DFT results

When Fe₂O₉S₂ in #12 is calculated with r²SCAN+U, the bulk elastic modulus is 45 GPa.
We ran DFT (r2SCAN) on the (010) surface of Sr2SnS5 in P21212 (remark: perhaps lowered by a distortion) and found that its surface energy σ is 0.64 J m-2.
We ran DFT (r2SCAN) on B₂CaRu₂ in #70 (no spin) and found that its calculated density is 6.06 g cm⁻³, its cohesive energy (E_coh) is 5.80 eV/atom and its electronic density of states at the Fermi level N(E_F) is 0.51 per eV per atom.
We ran DFT (r2SCAN) on LiSrCaGe3 in Fmmm and found that its calculated density is 4.13 g cm⁻³, its E_compound − E_competing phases is 36 meV atom⁻¹, its cohesive energy (E_coh) is 3.47 eV/atom and its electronic density of states at the Fermi level N(E_F) is 0.15 per eV per atom.
We ran hybrid DFT (HSE06) on In₂SSe₂ in #109 and found that its theoretical minimum vertical gap between the valence and conduction bands is 2.33 eV.
We ran DFT (r2SCAN) on η-Mn₃N₂ and found that its maximum on-site magnetic moment is 3.39 μ_B, its saturation magnetic polarisation J_s is 0.00 T, its magnitude of the spin polarization at the Fermi level is 0.00 % and its energy of the lowest non-ferromagnetic order relative to the ferromagnetic state is -263 meV per magnetic atom. As measured, it has an ordered moment of 3.4 μB (for Mn, 11 K, neutron powder diffraction).
When B1 BaO is calculated with DFT (r2SCAN), the magnetization M is 0.00 μB per atom.
When AlS₂Sm₄ in #63 is calculated with r²SCAN+rVV10 (remark: 4f moments left out; the magnetic order is undecided), the magnetization M is 0.12 μB per atom.
When HoPdAl in P-62m is calculated with DFT (r2SCAN), the formation energy per atom is -0.92 eV/atom.
When the (001) surface of Fe4Ti2O9 in P1 is calculated with DFT (r2SCAN), the surface energy σ is 0.90 J m-2.
When a (101)-oriented surface of double perovskite Ba₂CuO₆Os is calculated with DFT (r2SCAN), the surface energy σ is 0.60 J m-2.
When N₄YZr₄ in #12 is calculated with DFT (r2SCAN), the magnetization M is 0.00 μB per atom.
When rock-salt AsY is calculated with DFT (r2SCAN), the rigidity modulus is 57 GPa and the Young's modulus (Y) is 140 GPa.
We ran DFT (r2SCAN) on a (211)-oriented surface of Ni₂PdTh₂ in #127 (no spin) and found that its work function φ is 3.16 eV.
When AsBeLiO₄ in #82 is calculated with diffusion Monte Carlo on cohesion (with LDA's fixed nodes), the cohesive energy E_coh from diffusion quantum Monte Carlo is 4.95 eV/atom.
When Pt₃TbZn₂ in #194 is calculated with DFT (r2SCAN), the formation energy per atom is -0.91 eV/atom.
When AgCdNaSe₂ in #156 is calculated with hybrid DFT (HSE06), the theoretical VBM–CBM gap is 0.74 eV.
We ran DFT (r2SCAN) on CuPm in #63 (remark: 4f moments left out) and found that its magnetization M is 0.00 μB per atom.
When B₃Ca₅FO₉ in #8 is calculated with diffusion Monte Carlo on cohesion (with LDA's fixed nodes, against r²SCAN), the DMC correction to E_coh is -0.10 eV/atom.
When Y3Au in Pnma is calculated with DFT (r2SCAN), the average volume per atom is 29.1 Å³ per atom.
When Al₃V₈ in #12 is calculated with DFT (r2SCAN), the calculated density is 5.35 g cm⁻³, the E_compound − E_competing phases is 105 meV atom⁻¹, the cohesive energy (E_coh) is 4.55 eV/atom and the electronic density of states at the Fermi level N(E_F) is 0.85 per eV per atom.
We ran DFT (r2SCAN) on LaNa₃O₃ in #221 and found that its calculated density is 3.69 g cm⁻³, its E_compound − E_competing phases is 25 meV atom⁻¹ and its cohesive energy (E_coh) is 4.45 eV/atom.
We ran r²SCAN+rVV10 on ordered GaTe₀.₂₅Se₀.₇₅ in #186 (remark: the crystal is unstable) and found that its reaction energy ΔE_rxn for decomposition releasing Se(s) is 1.28 eV per Se atom.
We ran DFT (r2SCAN) on a (001)-oriented surface of B₂Co₉Ge₄ in #121 and found that its surface energy σ is 1.66 J m-2.
We ran hybrid DFT (HSE06) on CuSSb in #62 and found that its average volume per atom is 22.9 Å³ per atom.
When anhydrite-type ClNaO₄ is calculated with derived from diffusion Monte Carlo on cohesion (with LDA's fixed nodes) and from the RPA on formation and cohesion (on r²SCAN's orbitals), the RPA underestimation of the cohesive energy is 0.22 eV/atom.
When AlMn₄V₃ in #47 (no spin) is calculated with DFT (r2SCAN), the average volume per atom is 11.7 Å³ per atom.
When Zr5Ru19P12 in P-62m is calculated with DFT (r2SCAN), the rigidity modulus is 93 GPa and the Young's modulus (Y) is 249 GPa.
When YMn2GeC in Cmcm is calculated with DFT (r2SCAN), the calculated density is 6.26 g cm⁻³, the E_compound − E_competing phases is 33 meV atom⁻¹, the cohesive energy (E_coh) is 4.87 eV/atom and the electronic density of states at the Fermi level N(E_F) is 0.46 per eV per atom.
We ran DFT (r2SCAN) on LaSnZn in #194 and found that its bulk elastic modulus is 64 GPa.
When Al₂Ba₂CaF₁₄Mg in #15 is calculated with DFT (r2SCAN), the bulk elastic modulus is 73 GPa.
We ran DFT (r2SCAN) on Eu₃OSn in #221 and found that its magnetization M is 4.20 μB per atom.